Simulation summary

Within r²SCAN+D3(BJ), Y2ScIrGa3Sn2 in Amm2 is found to have a cell volume per atom of 20.7 Å^3/atom.
Within PBEsol, Ru3Si in Fm-3m is found to have a mean density of states in a window of roughly ±0.2 eV centred on EF of 1.346 states/eV per atom, a mean Fermi speed of 2.365 10⁵ m/s, a spin polarisation near the Fermi level of 7.25 % and a highest spin moment of any atom of 0.951 Bohr magnetons.
Within r2SCAN, La2Fe2SiGe3 in P1 is found to have a cell volume per atom of 18.9 Å^3/atom.
Within GFN1-xTB (tight binding), Ti8Ir in I4/mmm is found to have a cell volume per atom of 17.1 Å^3/atom.
Within vdW-DF3-opt1, TaIr in Pm-3m is found to have a mean density of states in a window of roughly ±0.2 eV centred on EF of 1.331 states/eV per atom and a mean Fermi speed of 4.849 10⁵ m/s.
Au3VSSe3 in R3m was studied in PBEsol (remark: without LO-TO splitting), where its highest-frequency Γ mode without LO–TO splitting equals 367 1/cm.
Ga4Al4Se7S in P3m1 was studied in rVV10, where its calculated electronic band gap equals 0.61 eV.
Within r2SCAN, Y2Zr2Se7 in C2/m is found to have a formation energy from the elements of -1.68 eV/atom.
C7H3F2N in P2_1/m (at 6 GPa) was studied in PET-OMat-S+D3(BJ) (machine-learned potential), where its cell volume per atom equals 9.1 Å^3/atom. As measured, C7H3F2N (P21/m) at ambient pressure has a volume of 11.80 Å³/atom (172 K, diffraction).
TiPt2S6 in R-3 was studied in optB88-vdW, where its calculated electronic band gap equals 0.93 eV.
Within RPA@r²SCAN, TiNi2Pt in P4/mmm is found to have a formation energy from the elements of -0.66 eV/atom.
Within HSE06, CaSnO3 (calcium stannate) in R-3 (+0.75% shear strain between [1-100] and [11-20]) is found to have a calculated minimum direct energy gap of 5.022 eV and a median optical transition energy E_med of 10.74 eV.
KVHFBr2 in Pmmm was studied in PBEsol, where its cell volume per atom equals 20.7 Å^3/atom.
Within r2SCAN, Nb2C (diniobium carbide) in P-3m1 (+0.75% biaxial strain in the (10-10) plane) is found to have a lattice constant c of 5.019 angstrom, a theoretical density of 7.683 g/cc, an avg. NN distance rNN of 2.193 angstrom, a minimum distance from C to its nearest neighbors of 2.193 angstrom, a d_max from C to its first coordination shell of 2.207 angstrom and an out-of-plane strain normal to (10-10) of -0.543 %. Experiment gives unstrained Nb2C (Mo2C type, P-3m1) a density of 7.85 g/cm³ (x-ray). Experiment gives unstrained Nb2C (Mo2C type, pseudohexagonal, P-3m1) a = 3.128, c = 4.974 Å.
BaZnSn3 in I4mm was studied in r2SCAN, where its cell volume per atom equals 28.7 Å^3/atom.
Pt2Ti2MoWS12 in C2 was studied in HSE06, where its net magnetization equals 0.11 μB per atom.